Q: What does the study of a defect (r2SCAN, along one configuration coordinate) give for a Li$_{Hg}$ center in ordered Mg$_{0.75}$Hg$_{0.25}$S in No. 215?
A: The defect luminescence FWHM at 300 K is 0.51 eV and the Huang-Rhys factor of the defect is 27.9.

Q: What does DD-r2SCANH with spin-orbit coupling give for the strontium gallium oxide Sr$_3$Ga$_2$O$_6$ in No. 4?
A: The calculated energy band gap is 6.3 eV.

Task: estimate the r²SCAN result for ZnGeO3 in Pnma.
Answer: density ρ 6.67 g/cc, formation energy ΔE$_{cp}$ relative to the most competing phases 100 meV per atom and cohesive energy per atom 4.45 eV atom⁻¹

Task: estimate the DD-RSH-CAM with spin-orbit coupling result for MgZn3O4 in Cm.
Answer: calculated energy band gap 4.8 eV
Experimentally, Mg0.25Zn0.75O (alloy, wurtzite, P63mc) has a band gap of 3.8 eV (film, 300 K, optical absorption).

Task: estimate the r2SCAN+rVV10 result for the sodium silver gadolinium bromide Na$_2$AgGdBr$_6$ in No. 5.
Answer: density ρ 4.45 g/cc, formation energy ΔE$_{cp}$ relative to the most competing phases 19 meV per atom and cohesive energy per atom 3.49 eV atom⁻¹

Task: estimate the r2SCAN, averaged at 300 K, over all directions result for AgCu$_2$AsS$_4$ in No. 31.
Answer: mean hole effective mass m$_h$* 1.12 m₀

Q: What does r2SCANh give for Ca4TiN4 in P-1?
A: The calculated smallest direct gap is 2.67 eV, the density ρ is 3.12 g/cc and the formation energy ΔE$_{cp}$ relative to the most competing phases is -52 meV per atom.

Q: What does RPBE give for a (114)-oriented surface of iron cobalt silicide Fe$_3$Co$_4$Si in No. 139 (slab: large)?
A: The ΔE$_{ads}$(H$_2$O) at the RPBE level is -0.21 eV, the ΔE$_{ads}$(NH$_3$) at the RPBE level is -0.53 eV and the difference in adsorption energies ΔΔE_ads(H$_2$O − NH$_3$) at the RPBE level is 0.323 eV.

Task: estimate the r2SCAN+rVV10 result for the lithium molybdenum bromide Li$_2$MoBr$_6$ in No. 148.
Answer: K$_0$ 19 GPa

Q: What does r²SCAN give for a (023)-oriented surface of niobium gallium carbide Nb$_4$GaC$_2$ in No. 63?
A: The surface formation energy is 2.4 J/m2.

Task: estimate the r²SCAN result for a (211)-oriented surface of Li-Ag compound LiAg$_3$ in No. 221.
Answer: surface formation energy 0.9 J/m2

Q: What does r²SCAN give for a (10-1)-oriented surface of Mn-Co-Ni-Al compound Mn$_8$CoNi$_9$Al$_{18}$ in No. 12?
A: The surface formation energy is 1.9 J/m2.

Task: estimate the r²SCAN result for the (310) surface of perovskite-type YRh3B in Pm-3m.
Answer: workfunction 4.1 eV

Task: estimate the r²SCAN result for A15 Nb3Pt in Pm-3n.
Answer: magnetization M 0.0 μB/atom

Q: What does G0W0 with spin-orbit coupling give for ilmenite-type TlSbO$_3$ in No. 148?
A: The calculated energy band gap is 4.1 eV.

Task: estimate the r2SCAN+U result for BaMn(CO$_3$)F$_2$ in No. 176.
Answer: E$_{form}$ -2.7 eV atom⁻¹